DFT results

Calculations on ZnHg4Se2Te3 in I-4m2 with SOGGA yield a calculated band gap of 0.00 eV.
With DFT (r2SCAN), we obtain for Ti6O in P-31m (+1% uniaxial strain parallel to [0001]) a density of states within about 0.2 eV of the Fermi level of 0.705 states/eV per atom, an energy relative to the unstrained cell of 1.287 meV/atom and a uniaxial stress, positive in tension of 2.472 GPa.
Calculations on Mn6CoNi in P-6m2 with rev-vdW-DF2 yield a net magnetic moment of 0.02 μB per atom.
With rev-vdW-DF2, we obtain for CsLuCl2Br2 in R3m (external pressure of 0.5 GPa) (remark: doubtful) a mean electron effective mass of 1.82 electron masses.
With hybrid DFT (HSE06), we obtain for GeP2 in Pa-3 a density of states within about 0.4 eV of the Fermi level of 0.178 states/eV per atom.
Calculations on TiVO4 in Pmn21 with DFT (r2SCAN) yield a density of states within about 0.4 eV of the Fermi level of 0.248 states/eV per atom, a spin polarisation near the Fermi level of 99.97 %, a shear modulus (Hill average) of 47.77 GPa, a Young's modulus (Hill average) of 119.5 GPa, a largest spin moment on one atom of 0.918 μB and a Poisson's ratio (Hill average) of 0.250.
With DFT (r2SCAN), we obtain for Ti2GeN in P63/mmc (+2.25% shear strain between [0001] and [1-100]) a calculated band gap of 0.00 eV.
Calculations on an atomically thin sheet of CdCl2 with DFT (r2SCAN) (remark: doubtful) yield a hole mass (harmonic mean over directions) of 1.165 m_e.
With hybrid DFT (HSE06), we obtain for InGa6As4Sb3 in Cm a calculated smallest direct gap of 0.394 eV.
Calculations on BaNiS3 in P63/mmc with PBEsol+DMFT yield a largest lasting moment of a d shell in the paramagnet of 0.047 μB, a largest instantaneous moment of a d shell of 1.029 μB and a mass enhancement of the quasiparticles of 1.051.
Calculations on ReO3 in P6/mmm (at the lattice parameters of WO3) with DFT (r2SCAN) yield a mean distance to the nearest neighbour of 1.983 Å and a mean distance from the Re site to its 8 nearest neighbours of 2.032 Å.
Calculations on Ca2HfO4 in I4/mmm (external pressure of 15 GPa) with DFT (PBEsol) yield a shear modulus (Hill average) of 84.95 GPa, a Young's modulus (Hill average) of 223.2 GPa, an elastic constant C11 of 424.6 GPa, an elastic constant C12 of 72.15 GPa and an elastic constant C13 of 111.6 GPa.
Calculations on SrPbTeO6 in P312 (at the lattice parameters of SrSnTeO6) with DFT (r2SCAN) yield a mean distance to the nearest neighbour of 2.012 Å and a mean distance from the Pb site to its 6 nearest neighbours of 2.146 Å.
With N12, we obtain for LiZr3O6 in Cm a calculated band gap of 0.00 eV.
With DFT (PBEsol), we obtain for KRuO3 in R-3 (+1.5% isotropic strain within the (0001) plane) a calculated band gap of 0.00 eV.
Calculations on CsTlCu2Br4 in I222 with PET-OMat-S (machine-learned potential) yield a shear modulus (Hill average) of 1.95 GPa, a Young's modulus (Hill average) of 5.35 GPa, a Poisson's ratio (Hill average) of 0.372, a longitudinal speed of sound in a polycrystal of 1.486 km/s, a transverse speed of sound in a polycrystal of 0.671 km/s and an elastic Debye temperature of 67.25 K.
Calculations on Mg2NiS4 in Imma with DFT (r2SCAN) yield a density of states within about 0.4 eV of the Fermi level of 0.453 states/eV per atom.
Calculations on NbCo5 in Cmmm (spins ferromagnetic) with MS-PBEl yield a net magnetic moment of 1.05 μB per atom.
In experiments on unstrained PbZrO3 (Pbam), the volume is 14.27 Å³/atom (100 K, diffraction). Calculations on PbZrO3 in P21/m (-1.2% uniaxial strain parallel to [010]) with DFT (r2SCAN) yield a volume of 13.9 Å³ per atom.
Calculations on SrBi2NbO6 in R3 with DFT (PBEsol) yield a reflectance at 589 nm of 17.96 %, a refractive index at 589 nm of 2.400, an extinction coefficient at 589 nm of 0.378, a refractive index at 193 nm of 1.661 and an extinction coefficient at 193 nm of 1.662.
Calculations on Sc2BiSb in P-6m2 with DFT (r2SCAN) yield a density of 6.557 g/cm³, a mean distance to the nearest neighbour of 2.972 Å, a lattice constant a of 4.214 Å and a lattice constant c of 27.70 Å.
With GLLB-SC, we obtain for ordered Mg0.5Cd0.25Zn0.25Te in Cm (-1.5% strain along [001], no Poisson relaxation) a hole mass (harmonic mean over directions) of 0.415 m_e.
Calculations on AgCu2AsSe4 in P-42m with DFT (PBEsol) yield a lowest optical phonon at the zone centre (negative if imaginary) of 39.98 cm⁻¹.
With DFT (r2SCAN), we obtain for Ag3PS4 in Pmn21 (-1.2% uniaxial strain parallel to [010]) a mean electron effective mass of 0.24 electron masses.
With SevenNet-l3i5 (machine-learned potential), we obtain for InGa6P4Sb3 in Cm a volume of 25.0 Å³ per atom.
With SevenNet-l3i5 (machine-learned potential), we obtain for Zr4C2SO in R-3m (remark: without LO-TO splitting) a highest zone-center phonon frequency of 548 cm⁻¹.
Calculations on FeZnPb2O6 in R3 (-1.5% uniaxial strain along [0001]) with DFT (PBEsol) yield a net magnetic moment of 0.41 μB per atom.
As measured, unstrained Sr2NiWO6 (I4/m) has a volume of 12.22 Å³/atom (diffraction). With DFT (r2SCAN), we obtain for tetragonal Sr2NiWO6 (+2% uniaxial strain parallel to [001]) a volume of 12.4 Å³ per atom.
With DFT (r2SCAN), we obtain for Be2Hg3S4Se in Imm2 a hole mass (harmonic mean over directions) of 0.257 m_e.
With DFT (r2SCAN), we obtain for Ca2MnO3Br in P4/nmm (remark: not the ground state) a density of states within about 0.4 eV of the Fermi level of 0.145 states/eV per atom, a spin polarisation near the Fermi level of 100 % and a largest spin moment on one atom of 3.341 μB.
Calculations on ordered W0.25Mo0.75S1.5Se0.5 in Imm2 (external pressure of 1 GPa) with rev-vdW-DF2 yield a calculated band gap of 0.79 eV.
With revTPSS, we obtain for AgAl7 in Fm-3m a calculated band gap of 0.00 eV.